Calculated properties

LiAuCl₂ (R3̄m)
functional: r2SCAN meta-GGA
theoretical density: 5.889 g/cm3
average nearest-neighbour interatomic distance: 2.639 Å
unit-cell edge length a: 3.739 Å
⟨d⟩ from the Au site to its 6 NNs: 2.794 Å

lead tin fluoride (PbSnF₄) (C222₁), under biaxial strain of -2% in the (010) plane
functional: DFT (PBEsol)
strain energy: 4.687 meV per atom
average in-plane stress (tensile positive): -2.088 GPa

Zn₄TeSe₃ (P4̄3m)
functional: r2SCAN+D3(BJ)
volume per atom: 23.6 A^3/atom

CoAgCu (P3m1), +4.5% shear strain between [11-20] and [0001]
functional: DFT (PBEsol)
calculated energy gap: 0.00 eV

TiPtSi₄ (Amm2)
functional: r2SCAN meta-GGA
remark: doubtful: it includes the strain energy of another functional's geometry
formation enthalpy: -0.14 eV atom⁻¹

post-perovskite calcium ruthenium trioxide
functional: HSE03
calculated energy gap: 0.00 eV
lab value: CaRuO3 (Pnma): band gap = 0 eV (a metal, no gap)

Co6PdGaN2 (P4/mmm)
functional: MACE-MPA-0 (machine-learned potential)
lowest optical phonon frequency at Γ (imaginary shown as negative): 74.63 1/cm

La-123 (La-123), under uniaxial strain of +1% in the [001] direction
functional: DFT (PBEsol)
unit-cell edge length a: 3.845 Å
unit-cell edge length b: 3.902 Å
c-axis length: 11.79 Å
theoretical density: 6.723 g/cm3
average nearest-neighbour interatomic distance: 2.094 Å
shortest La nearest-neighbour distance: 2.488 Å
lab value: Ba2LaCu3O7 (La-123 structure, Pmmm): a = 3.923, c = 11.782 Å (X-ray diffraction, on the paper's own axes)

Ca₂BiTaO₆ (P2₁/c)
functional: SevenNet-l3i5 (machine-learned potential)
volume per atom: 14.2 A^3/atom

VHfZrNbO₈ (I4̄), at 4.5 gigapascals
functional: HSEsol
largest single-site spin moment (m_max): 1.848 Bohr magnetons

P (Cmce), +2.4% biaxial strain in the (010) plane
functional: PBE+D3(BJ)
maximum first-shell bond length around phosphorus: 2.257 Å
strain perpendicular to the (010) plane: -0.263 %

ZrSi₃C₄ (P3m1)
functional: SevenNet-0 (machine-learned potential)
formation enthalpy: -0.17 eV atom⁻¹